Calculated properties

Measurements on BP (F-43m) find a smallest direct gap of 4.25 eV (film, photo- and electroreflectance).
Task: estimate the HSE06@PBE result for the (101̄0) surface of wurtzite BP (P6₃mc) (8.3 Å thin film).
Answer: calculated smallest direct gap 2.570 eV